DFT results

Crystal	Space group	Case	experiment	Theory	Volume [Å³ per atom]
GdCo2SnGe	I4mm	-	-	GGA-PBE	18
ordered W₀.₂₅Mo₀.₇₅N	C2/m	[010] axis strained uniaxially by -3%	-	PET-OMat-S (machine-learned potential)	10
Nb₄CN₃	Cmmm	-	-	GGA-PBEsol	11
ordered Mg₀.₄Zn₀.₆O	Imm2	[100] axis strained uniaxially by -3%	-	GGA-PBEsol	12
IrH₃	R3̄c	-	-	GGA-PBE	7
NiCo₂Fe	Pmmm	-	-	PET-OMat-S (machine-learned potential)	11
SiGe	P3m1	+1.5% uniaxial strain along [0001]	-	GFN1-xTB (tight binding)	23
SnPbSeTe	P4/mmm	+3.6% isotropic strain within the (001) plane	-	PET-OMat-S (machine-learned potential)	34
CdIn2Se4	P-42m	-2.4% uniaxial strain along [100]	-	GGA-PBEsol	28
Ni₃RuSiGe₃	Pm	-	-	r2SCAN meta-GGA	13
WSiGe	P3₂12	[0001] axis strained uniaxially by +1.5%	-	r2SCAN+D3(BJ)-ATM	14
Cu₂MoTi	P4mm	-	-	GGA-PBEsol	14
AlMo₆Ti	Pm3̄	-	-	GGA-PBE	16
sphalerite-type CdSe	-	-	CdSe (P63mc): volume = 28.05 Å³/atom (diffraction)	DFT-LDA	28
PbZrS	P4/nmm	-3% isotropic strain within the (001) plane	-	GGA-PBE	22
ReLa₃O₈	Cmcm	[100] axis strained uniaxially by +0.5%	unstrained ReLa3O8 (P21/m): volume = 13.90 Å³/atom (diffraction)	MACE-MPA-0+D3(BJ) (machine-learned potential)	14
MoNbS₂Se₂	P3m1	+0.8% isotropic strain within the (0001) plane	-	PBE+D3(BJ)	19
ordered Sc₀.₆In₀.₂Al₀.₂N	Cm	-	-	PET-OMAD-S (machine-learned potential)	11
ordered AlP₀.₅As₀.₂₅Sb₀.₂₅	Pmm2	-	-	SevenNet-l3i5 (machine-learned potential)	24
SrAg2Si2	I4/mmm	-	volume = 20.11 Å³/atom (diffraction)	DFT-LDA	19
VTa	P-3m1	-	-	PBE+D3(BJ)-ATM+SOC	16
Hg₃S₂Se	Cm	-	-	GGA-PBEsol	27
TaSF₂	P4/mmm	-1% isotropic strain within the (001) plane	-	PET-MAD-S 1.6 (machine-learned potential)	19
Fe2PtNi	P4mm	+1% uniaxial strain along [001]	-	MACE-MPA-0 (machine-learned potential)	13